How well do first-principles methods describe ZrIr2 (Fd-3m)?

### Lattice constant a
| source | value | notes |
|---|---|---|
| experiment | 7.346 Å | MgCu2 type (C15) |
| experiment | 7.359 Å | C15 |
| experiment | 7.36 Å | C15 |
| DFT (r2SCAN) | 7.394 Å | calculated |
| DFT (PBEsol) | 7.35 Å | calculated |
| DFT (PBE) | 7.424 Å | calculated |

### Volume
| source | value | notes |
|---|---|---|
| experiment | 16.61 Å³/atom | diffraction |
| DFT (PBEsol) | 16.55 Å³/atom | calculated |
| DFT (r2SCAN) | 16.78 Å³/atom | calculated |
| MACE-MPA-0 (machine-learned potential) | 17.05 Å³/atom | calculated |
| PET-OMat-S (machine-learned potential) | 17.05 Å³/atom | calculated |
| WC | 16.58 Å³/atom | calculated |
| mBEEF | 16.23 Å³/atom | calculated |
| DFT (PBE) | 17.04 Å³/atom | calculated |
| PET-OMAD-S (machine-learned potential) | 16.51 Å³/atom | calculated |

### Band gap
| source | value | notes |
|---|---|---|
| experiment | 0 eV | a metal, no gap |
| DFT (PBE) | 0.00 eV | calculated |
| hybrid DFT (HSE06) | 0.00 eV | calculated |
| r2SCAN+rVV10 | 0.00 eV | calculated |
| DFT (LDA) | 0.00 eV | calculated |
| DFT (r2SCAN) | 0.00 eV | calculated |
| WC | 0.00 eV | calculated |
| optB88-vdW | 0.00 eV | calculated |
| SCAN | 0.00 eV | calculated |
| DFT (PBEsol) | 0.00 eV | calculated |
| mBEEF | 0.00 eV | calculated |